First-principles data

crystal, space group, system, method, volume [Å^3/atom], expt.
Cl, Pbca, at 6 GPa, HSE06+D3, 21.5, "Cl (Cmce) at ambient pressure: volume 27.53 Å³/atom (22 K, diffraction)"
chalcopyrite ZnGeAs2, I-42d, +2.4% uniaxial strain along [100], DFT-r2SCAN, 22.8, unstrained ZnGeAs2 (I-42d): volume 22.40 Å³/atom (diffraction)
L12 Fe3Pt, Pm-3m, -0.5% biaxial strain in the (111) plane, DFT-PBEsol, 12.4, unstrained Fe3Pt (Pm-3m): volume 14.49 Å³/atom (diffraction)
Hf2Fe7, #12, -, DFT-PBEsol, 13.0, -